Formula & Space group & System & Theory & Result & observed \\
\hline
CoHfRuSc & F$\bar{4}$3m & - & DFT-r2SCAN & a 6.335 angstrom; ρ$_{calc}$ 10.02 g/cc; mean distance to the closest neighbouring atom 2.743 angstrom; shortest interatomic distance d$_{min}$ 2.743 angstrom & - \\
SmRh2 & Fd-3m & - & DFT-PBEsol & a 7.489 angstrom & a = 7.537 Å (powder X-ray diffraction at room temperature) \\
LaSc2Zn & P4/mmm & - & DFT-r2SCAN & a 3.375 angstrom; lattice parameter c 8.686 angstrom & - \\
LaPd$_6$Sc & P4/mmm & indium-on-palladium substitution (InPd) (next to 8 Pd and 4 Sc), site fraction 1/24 & DFT-r2SCAN & a 4.141 angstrom; lattice parameter c 8.058 angstrom; mean dopant–neighbour distance over the 12 closest atoms 2.883 angstrom; atomic volume change ΔΩ/Ω$_0$ 0.973 % & - \\
manganese ditelluride (MnTe$_2$) & P$\bar{3}$m1 & - & rVV10 & a 3.923 angstrom; lattice parameter c 6.025 angstrom & - \\
ordered Rb$_{1.5}$K$_{0.5}$AgP & Pm & - & DFT-r2SCAN & a 6.394 angstrom; b lattice parameter 6.067 angstrom; lattice parameter c 6.510 angstrom & - \\
FO$_3$SeY & P2$_1$/c & - & DFT-HSE06 & a 6.584 angstrom; b lattice parameter 6.958 angstrom; lattice parameter c 7.224 angstrom; conventional unit-cell parameter β 98.54 deg & a = 6.577, b = 6.897, c = 7.173 Å (on the paper's own axes) \\
RhSSb & P2$_1$3 & chlorine-on-sulfur substitution (ClS), 25% Cl substitution & DFT-r2SCAN & a 6.123 angstrom; mean dopant–neighbour distance over the 4 closest atoms 2.608 angstrom; atomic volume change ΔΩ/Ω$_0$ 2.762 % & - \\
β-sodium borohydride & No. 137 & Zn-for-B substitution, 1 of 8 replaced & DFT-r2SCAN & a 4.322 angstrom; lattice parameter c 5.877 angstrom; mean dopant–neighbour distance over the 4 closest atoms 1.598 angstrom; atomic volume change ΔΩ/Ω$_0$ 4.225 % & - \\
AsC$_3$Ti$_4$ & P6$_3$/mmc & - & DFT-r2SCAN & a 3.141 angstrom; lattice parameter c 21.91 angstrom & - \\
AlCNZr$_3$ & P$\bar{3}$m1 & tantalum-on-zirconium substitution (TaZr) (next to 3 C), site fraction 1/18 & DFT-r2SCAN & a 3.280 angstrom; lattice parameter c 19.67 angstrom; mean dopant–neighbour distance over the 3 closest atoms 2.138 angstrom; atomic volume change ΔΩ/Ω$_0$ -1.220 % & - \\
scheelite-type calcium wolframate & - & magnesium-on-calcium substitution (MgCa), 10% Mg substitution & DFT-HSE06 & a 5.245 angstrom; lattice parameter c 11.29 angstrom; mean dopant–neighbour distance over the 8 closest atoms 2.374 angstrom; atomic volume change ΔΩ/Ω$_0$ -1.600 % & - \\
HfTa2Al2 & - & (100) film, about 11 Å thick (on the ordered crystal's own axes) & DFT-PBEsol & a 3.411 angstrom; b lattice parameter 7.133 angstrom; mean distance to the closest neighbouring atom 2.643 angstrom; vertical height h between the lowest and highest atoms 9.205 angstrom & - \\
Pt$_3$Ru$_4$ & I4/mmm & - & DFT-r2SCAN & a 2.708 angstrom; lattice parameter c 27.23 angstrom & - \\
NiAs-type magnesium telluride & - & silicon-on-magnesium substitution (SiMg), 4.17% Si substitution & DFT-HSE06 & a 4.193 angstrom; lattice parameter c 6.845 angstrom; mean dopant–neighbour distance over the 6 closest atoms 2.935 angstrom; atomic volume change ΔΩ/Ω$_0$ -0.145 % & - \\
Te$_3$W & P2$_1$/m & - & r2SCAN+rVV10 & a 3.562 angstrom; b lattice parameter 8.424 angstrom; lattice parameter c 7.099 angstrom; ρ$_{calc}$ 9.125 g/cc; mean distance to the closest neighbouring atom 2.803 angstrom; average bond length from Te to its 2 closest atoms 2.816 angstrom & - \\
Al$_8$Hf$_2$Ir & P4/mmm & - & DFT-r2SCAN & a 4.146 angstrom; lattice parameter c 10.76 angstrom; ρ$_{calc}$ 6.870 g/cc; mean distance to the closest neighbouring atom 2.698 angstrom; average bond length from Hf to its 12 closest atoms 2.899 angstrom & - \\
AsNb$_2$Ti & I$\bar{4}$ & - & DFT-r2SCAN & a 10.28 angstrom; lattice parameter c 5.150 angstrom; ρ$_{calc}$ 7.528 g/cc; mean distance to the closest neighbouring atom 2.602 angstrom; shortest interatomic distance d$_{min}$ 2.594 angstrom & - \\
L10 FeNi & - & niobium-on-iron substitution (NbFe), site fraction 1/16 & DFT-PBEsol & a 2.477 angstrom; lattice parameter c 3.561 angstrom; mean dopant–neighbour distance over the 12 closest atoms 2.540 angstrom; atomic volume change ΔΩ/Ω$_0$ 1.554 % & - \\
Ag2GeS3 & Cmc21 & Sn substituting for Ge, 1 in 6 & DFT-r2SCAN & a 11.90 angstrom; b lattice parameter 7.048 angstrom; lattice parameter c 6.496 angstrom; mean dopant–neighbour distance over the 4 closest atoms 2.422 angstrom; atomic volume change ΔΩ/Ω$_0$ 1.520 % & - \\
Al$_3$CuSi$_2$Zr$_3$ & P31m & zinc-on-aluminum substitution (ZnAl), site fraction 1/9 & DFT-r2SCAN & a 6.725 angstrom; lattice parameter c 3.797 angstrom; mean dopant–neighbour distance over the 12 closest atoms 2.838 angstrom; atomic volume change ΔΩ/Ω$_0$ -0.146 % & - \\
Ge$_3$RuSr & I4mm & - & DFT-r2SCAN & a 4.477 angstrom; lattice parameter c 10.13 angstrom; ρ$_{calc}$ 6.650 g/cc; mean distance to the closest neighbouring atom 2.592 angstrom; shortest interatomic distance d$_{min}$ 2.379 angstrom & - \\
Ca$_3$In$_3$Pt$_2$ & P31m & palladium-on-platinum substitution (PdPt), site fraction 1/6 & DFT-r2SCAN & a 7.474 angstrom; lattice parameter c 4.029 angstrom; mean dopant–neighbour distance over the 9 closest atoms 2.987 angstrom; atomic volume change ΔΩ/Ω$_0$ -0.011 % & - \\
CaHfIr & P4/nmm & Ti substituting for Hf, 1 in 8 & DFT-r2SCAN & a 4.472 angstrom; lattice parameter c 7.242 angstrom; mean dopant–neighbour distance over the 4 closest atoms 2.565 angstrom; atomic volume change ΔΩ/Ω$_0$ -1.134 % & - \\
indium monoantimonide (InSb) & - & - & DFT-r2SCAN & a 6.558 angstrom & a = 6.48 Å (300 K) \\
Al$_2$CoNi$_3$ & P4mm & gallium-on-aluminum substitution (GaAl) (next to 4 Co and 4 Ni), site fraction 1/8 & DFT-PBEsol & a 2.795 angstrom; lattice parameter c 8.596 angstrom; mean dopant–neighbour distance over the 8 closest atoms 2.432 angstrom; atomic volume change ΔΩ/Ω$_0$ 0.093 % & - \\
Ba$_2$Bi$_4$CaPd$_3$ & P$\bar{4}$m2 & - & DFT-r2SCAN & a 4.864 angstrom; lattice parameter c 12.15 angstrom & - \\
MgCd3Zn2O6 & Pm & In substituting for Mg, 1 in 4 & DFT-r2SCAN & a 5.888 angstrom; b lattice parameter 3.389 angstrom; lattice parameter c 8.477 angstrom; mean dopant–neighbour distance over the 4 closest atoms 2.094 angstrom; atomic volume change ΔΩ/Ω$_0$ 1.359 % & - \\
CdPb$_2$Se$_2$Te & P$\bar{3}$m1 & - & DFT-r2SCAN & a 4.335 angstrom; lattice parameter c 10.64 angstrom & - \\
Ir$_3$Ru$_7$ & P$\bar{6}$m2 & copper-on-ruthenium substitution (CuRu) (site 1 of 4), 4.76% Cu substitution & DFT-r2SCAN & a 2.708 angstrom; lattice parameter c 21.54 angstrom; mean dopant–neighbour distance over the 12 closest atoms 2.682 angstrom; atomic volume change ΔΩ/Ω$_0$ -0.296 % & - \\
CoSn4 & P4/nbm & - & DFT-r2SCAN & a 6.213 angstrom; lattice parameter c 5.768 angstrom; ρ$_{calc}$ 7.961 g/cc; mean distance to the closest neighbouring atom 2.679 angstrom; shortest interatomic distance d$_{min}$ 2.679 angstrom & - \\
C$_3$Mo$_4$Si & Pmm2 & boron-on-carbon substitution (BC) (site 2 of 3), 16.7% B substitution & DFT-r2SCAN & a 2.973 angstrom; b lattice parameter 6.049 angstrom; lattice parameter c 5.173 angstrom; mean dopant–neighbour distance over the 6 closest atoms 2.334 angstrom; atomic volume change ΔΩ/Ω$_0$ 0.823 % & - \\